formula  symmetry  lab value  functional  result
Ge2Te3  P-1  -  HSE06  calculated lowest direct bandgap 1.79 eV; calculated energy gap including spin-orbit interaction 1.62 eV
La3SbO7  Cmcm  -  HSE06  calculated lowest direct bandgap 5.05 eV; density 6.56 g/cm3; energy above the lowest-energy combination of other phases -60 meV/atom
tetragonal HfSrO3  I4/mcm  HfSrO3 (Pnma): band gap 6.1 eV (film, spectroscopic ellipsometry)  HSE06  calculated lowest direct bandgap 5.81 eV
ilmenite-type CdGeO3  -  -  HSE06  calculated lowest direct bandgap 3.59 eV; calculated energy gap including spin-orbit interaction 3.43 eV